Benchmark for C8H8N2OS (P-1)

### Volume
| source | value | notes |
|---|---|---|
| r2SCAN+rVV10 | 9.34 Å³/atom | calculated |
| experiment | 9.84 Å³/atom | 296 K, diffraction |